According to vdW-DF2, Zn5S3Se2 [R3m] (-2.25% uniaxial strain along [0001]) has a mh* (harmonic average over directions) of 0.346 m₀, a strain energy Es of 3.385 meV atom⁻¹ and a σ (uniaxial, tension positive) of -2.033 GPa.
According to TASK, LiCd2GaS4 [#121] has a conduction-band effective mass of 0.29 m₀.
At the rMS-RPBEl level, BaPtSi3 [I4mm] (-4.5% biaxial strain in the (001) plane) shows a mean density of states in a window of roughly ±0.2 eV centred on EF of 0.270 states/eV per atom, a strain energy Es of 51.61 meV atom⁻¹ and a ⟨σ∥⟩ (tension positive) of -9.734 GPa.
At the AM05 level, Li2CsICl2 [#121] shows a theoretical bandgap energy of 4.54 eV.
At the HISS+SOC level, Cs2NbCl4I2 [I4/mmm] shows a theoretical bandgap energy of 0.00 eV.
According to DFT-PBEsol, CoMn [P3m1] (+2.4% biaxial strain in the (10-10) plane, other dimensions held) has a magnetic moment per atom of 0.72 Bohr magnetons per atom.
According to SevenNet-0 (machine-learned potential), HfMgTi2P2 [#107] (remark: without LO-TO splitting) has a highest-frequency Γ mode without LO–TO splitting of 325 cm⁻¹.
According to DFT-r2SCAN, BaAl2Si2O8 [#147] has a D_calc of 3.279 g/cc, a nearest-neighbor distance averaged over all atoms of 1.722 Å, a lattice parameter a of 5.301 Å, a cell length c of 7.814 Å and an average distance from the Si site to its 4 nearest neighbors of 1.624 Å. In the lab, it shows a = 5.25, c = 7.84 Å (X-ray diffraction). In the lab, BaAl2Si2O8 (barium feldspar, C2/c) shows a density of 3.37 g/cm³.
According to DFT-r2SCAN, Mg3Y3PtCu2 [#189] (at 4 GPa) has a change in cell volume of -5.066 %.
According to GW (G₀W₀@r2SCAN), MnNb2O6 [#136] (on the lattice of CuNb2O6) has a theoretical bandgap energy of 1.81 eV.
At the HSE12s level, BaMn4O7 [#176] (remark: not the ground state) shows a magnetic moment per atom of 1.33 Bohr magnetons per atom.
At the DFT-r2SCAN level, CsUTiTe5 [#51] shows a mean density of states in a window of roughly ±0.4 eV centred on EF of 0.531 states/eV per atom, a spin polarization near EF of 43.92 % and a largest local spin magnetic moment μ_spin of 2.270 Bohr magnetons.